Mn2AlB2 MAB phase: theory against experiment

Young's modulus. Calculations give 409 GPa with PBEsol. Experiment gives 243 GPa (with 9 to 12 vol% of impurity phases, at 300 K, by resonant ultrasound spectroscopy, on a polycrystal).